Calculated properties

tetragonal magnesium dihydride
functional: diffusion Monte Carlo on cohesion (with LDA's fixed nodes)
DMC cohesive energy: 2.35 eV atom⁻¹
expt.: cohesive energy 658.3 kJ/mol (298 K)

CrBO3 (space group C2/m)
functional: DFT-PBE
ρ: 4.18 g cm⁻³
energy above the convex hull of competing phases: 127 meV/atom
cohesion energy: 5.99 eV atom⁻¹

BaZn(CO3)2 (space group P21/m)
functional: r²SCANh
V/N: 12 Å^3/atom

LiAgPS3 (space group P-31m)
functional: r²SCAN+D4
net spin moment: 0.0 Bohr magnetons per atom

delafossite CuTaN2 (space group R-3m)
functional: DFT (r2SCAN)
ρ: 9.15 g cm⁻³
energy above the convex hull of competing phases: 149 meV/atom
cohesion energy: 6.06 eV atom⁻¹

NaLiMnO3 (space group C2/m)
functional: r²SCAN+U
remark: the magnetic order is undecided
site magnetic moment (max.): 2.66 μ_B
μ0M: 0.63 T
lowest energy among non-FM spin configurations, referenced to FM: 0.0 meV per magnetic atom

BaSeO4 (space group Cmcm)
functional: HSE06 with spin-orbit coupling
offset of the lowest direct bandgap above the fundamental bandgap (HSE06 hybrid functional with spin–orbit interaction): 0.10 eV
HSE06 band gap reduction due to spin-orbit coupling: 0.00 eV

EuB2O3F2 (space group P31m)
functional: the free ion's multiplets
effective magnetic moment of the free f ion at 300 K: 7.9 μ_B

Na3AuPb4 (space group P-42m)
functional: r²SCAN+rVV10
V/N: 34 Å^3/atom

enargite-type copper selenophosphate
functional: hybrid DFT (HSE06)
calculated electronic band gap: 1.1 eV
expt.: band gap 1.4 eV (powder, 295 K, diffuse reflectance)

Y2Te4O11 (space group C2/c)
functional: DFT (r2SCAN)
bulk modulus B0: 61 GPa

Cs3TaS4 (space group I-43m)
functional: DD-r²SCANH with spin-orbit coupling
calculated electronic band gap: 4.9 eV

NiAl (nickel monoaluminide) (space group P213)
functional: DFT (r2SCAN)
ρ: 5.93 g cm⁻³
energy above the convex hull of competing phases: 34 meV/atom
cohesion energy: 4.76 eV atom⁻¹
density of states at the Fermi energy: 0.27 per eV per atom
expt.: NiAl (Pm-3m): density 5.86 g/cm³

Mg3W2B10 (space group P6/mmm)
functional: DFT-PBE
net spin moment: 0.0 Bohr magnetons per atom

Kurrol's salt (sodium metaphosphate) (space group P21/c)
functional: DFT (r2SCAN)
r2SCAN-calculated ε_inf: 2.27

GdCrB4 (space group Cmmm)
functional: DFT-PBEsol
PBEsol orientation-averaged coefficient of linear thermal expansion α at 300 K in the full quasiharmonic approximation: 5.6 ppm/°C
proportion of the positive thermal expansion contribution cancelled by negative-Grüneisen phonons at 300 K in PBEsol: 0.0 %